Computed values

## Mn1 P1 Se3 in R-3, No. 148
MS2 results
Mn spin moment: 4.34 μ_B
experiment: ordered moment = 4.666 μB (layered rhombohedral, powder, for Mn, 15 K, neutron magnetic PDF)

## NaAlGe in P4/nmm
revTPSS results
cell length a: 4.133 Å
c: 7.407 Å
experiment: a = 4.163, c = 7.415 Å (anti-PbFCl type, tetragonal, XRD)

## rock-salt TaC in Fm-3m, No. 225
B3LYP results
K0: 328 GPa
experiment: bulk modulus = 283 GPa (rock salt, single crystal, from measured single-crystal elastic constants)

## V-Au compound VAu2 in Cmcm, No. 63
revTPSS results
volume: 16.0 Å³ per atom
experiment: volume = 15.93 Å³/atom (diffraction)

## pyrochlore Nd2Zr2O7
r2SCANh results
volume: 13.9 Å³ per atom
experiment: volume = 13.86 Å³/atom (diffraction)

## Ni-Hf-Ga compound Ni2HfGa in Fm-3m, No. 225
r2SCAN+D3 results
magnetization M: 0.00 μB per atom

## B33 HfPt in Cmcm
r2SCAN-L results
volume: 18.9 Å³ per atom
experiment: HfPt (Pm-3m): volume = 16.85 Å³/atom (diffraction)

## Lu5In3 in P63/mcm
AM05 results
formation enthalpy: -0.36 eV per atom

## MgCu2-type ZrFe2
PBE0 results
formation enthalpy: -0.15 eV per atom
experiment: formation enthalpy = -75 kJ/mol (298.15 K, value recommended from a review of earlier thermodynamic measurements)

## Ta-Ni compound TaNi3 in P21/m, No. 11
optB88-vdW results
Ni spin moment: 0.00 μ_B

## B2 TlBr
HSE results
cell length a: 4.034 Å
experiment: a = 3.97 Å (cubic)

## D019 Mg0.75Cd0.25
r2SCANh results
formation enthalpy: -0.08 eV per atom
experiment: formation enthalpy = -22.6 kJ/mol for Mg3Cd (DO19)

## Ba4Ga4SnSe12 (barium gallium tin selenide) in P-421c, No. 114
GGA-PBEsol results
volume: 28.3 Å³ per atom
experiment: volume = 28.69 Å³/atom (153 K, diffraction)

## cubic CaTiO3 in Pm-3m
revPBE results
cell length a: 3.907 Å
experiment: a = 3.897 Å (cubic perovskite, high-temperature phase, above 1634 K)

## Ni-Ti-In compound Ni2TiIn in Fm-3m, No. 225
vdW-DF-cx results
cell length a: 6.049 Å
experiment: a = 6.099 Å (Cu2MnAl type)

## Heusler alloy Ru2TiGe, with r2SCAN cell and atomic positions
RPA results
crystal cohesive energy: 6.14 eV per atom